First-principles data

Calculations on ZrNiCuAl in P-6m2 with SevenNet-l3i5 (machine-learned potential) (remark: without LO-TO splitting) yield a highest optical phonon frequency at Γ of 317 cm-1. With HSE06, we obtain for Cu2AlBS4 in I-4 ((001)-plane biaxial strain: +1.6%) a calculated bandgap energy of 2.94 eV. Calculations on Ta2VCo2Ru in C2/m with HSE06 yield a calculated bandgap energy of 0.00 eV. Calculations on Ba2ScAsS3O3 in Fmm2 with PBEsol (remark: doubtful) yield a conduction-band effective mass of 0.35 mₑ. Calculations on NaGeP in R3m with SevenNet-l3i5+D3(BJ) (machine-learned potential) yield an E_form of -0.33 eV atom⁻¹. With r2SCAN, we obtain for RhPt5 in Cmmm an electronic density of states near the Fermi level (within about 0.2 eV) of 1.787 states/eV per atom. Calculations on InPO4 in I41/amd with r2SCAN yield a mh* (harmonic average over directions) of 4.296 mₑ, a Hill shear modulus of 68.33 GPa, a Hill-averaged Young's modulus of 179.9 GPa, a single-crystal elastic constant C11 of 262.7 GPa, a single-crystal elastic constant C12 of 44.02 GPa and a single-crystal elastic constant C13 of 133.8 GPa. With r2SCAN, we obtain for HfS2 in P21/c an E_form of -1.73 eV atom⁻¹. Calculations on Ti2AgAl3 in P3m1 with MS-PBEl yield an E_form of -0.13 eV atom⁻¹. Calculations on Sr4LaZn in P4/mmm with HSE06 yield an atomic volume of 44.5 Å³ per atom. In the lab, unstrained Ca3GeO (Pm-3m) shows a volume of 21.14 Å³/atom (diffraction). Calculations on cubic antiperovskite Ca3GeO (+0.75% strain applied along the [001] axis) with SCAN0 yield an atomic volume of 20.9 Å³ per atom. With PET-OMAD-S (machine-learned potential), we obtain for AgBiF4 in P4/mmm an atomic volume of 15.1 Å³ per atom. Calculations on Ba4Pt2ZnCuSb4 in Imm2 (-3% strain applied along the [001] axis) with PBEsol yield an electronic density of states near the Fermi level (within about 0.4 eV) of 0.292 states/eV per atom, a strain energy of 7.619 meV/atom and a σ_uniaxial (tensile > 0) of -2.836 GPa. Calculations on Cu2Bi2O2SSe in P4mm (-1.2% uniaxial strain along [001]) with rVV10 (remark: without LO-TO splitting) yield a highest optical phonon frequency at Γ of 405 cm-1. With PBEsol, we obtain for BaInAs in P3m1 an E_form of -0.71 eV atom⁻¹. With PBEsol, we obtain for CaNiO2 in Cmcm a wavenumber of the lowest-lying optical phonon at the Brillouin zone centre (negative if imaginary) of 98.75 cm-1.